First-principles data

ordered Sn$_{0.1}$Ge$_{0.9}$ in Imm2, +1.6% uniaxial deformation along [001]
functional: PBE+SOC
density of states within about 0.2 eV of the Fermi energy: 0.032 states/eV per atom

MgCu$_2$O$_4$ in I4$_1$/a
functional: DFT (LDA)
formation enthalpy: -1.31 eV atom⁻¹

SnMgO$_2$ in Imma, +3% biaxial strain in (001), no Poisson relaxation
functional: DFT-r2SCAN
calculated minimum vertical band gap: 2.172 eV

CO2 in C2, -1.5% biaxial strain in the (001) plane
functional: DFT-PBEsol
remark: doubtful
electron effective mass: 1.67 m₀

Dy$_3$Ni$_2$Si$_2$ in Pbcm
functional: DFT-PBE
average volume per atom: 18.9 A^3/atom

BaTiO$_2$S in Pm
functional: DFT (LDA)
hole conductivity effective mass (directional harmonic mean): 0.593 m₀
Hill shear modulus: 35.77 GPa
Young's modulus (Voigt–Reuss–Hill average): 92.14 GPa
VRH Poisson's ratio: 0.288
polycrystalline longitudinal elastic wave velocity v$_l$: 4.984 km s⁻¹

KCl (potassium chloride), -3.6% equibiaxial strain in (001)
functional: GW (G0W0 from PBE)
calculated minimum vertical band gap: 8.019 eV
measured: unstrained KCl (NaCl type, Fm-3m): band gap 8.5 eV

Sc$_2$O$_3$ (scandium oxide) in R$\bar{3}$c, at 15 GPa
functional: DFT-PBEsol
average volume per atom: 10.7 A^3/atom
measured: Sc2O3 (Ia-3) at ambient pressure: volume 11.92 Å³/atom (diffraction)

ordered Si$_{2.5}$Ge$_{0.5}$N$_4$ in Pm, +1.5% uniaxial deformation along [100]
functional: DFT-PBEsol
a: 7.793 Å
lattice parameter b: 2.934 Å
unit-cell parameter c: 7.693 Å
calculated density: 3.556 g/cm3
mean nearest-neighbour (NN) spacing: 1.745 Å
minimum distance from N to its nearest neighbors: 1.720 Å

MgCu2ZrO4 in P-6m2
functional: PET-OMat-S (machine-learned potential)
Hill shear modulus: 18.71 GPa
Young's modulus (Voigt–Reuss–Hill average): 53.54 GPa
c$_{11}$: 149.8 GPa
c$_{12}$: 130.3 GPa
c$_{13}$: 92.14 GPa
c$_{33}$: 228.4 GPa

Sc$_2$InN$_3$ in P$\bar{3}$m1, +1.2% equibiaxial strain in (0001)
functional: DFT-PBE
wavenumber of the lowest-lying optical phonon at the Brillouin zone centre (negative if imaginary): 110.8 cm^-1

Cd3PAs in P-6m2
functional: PET-OMAD-S (machine-learned potential)
average volume per atom: 25.0 A^3/atom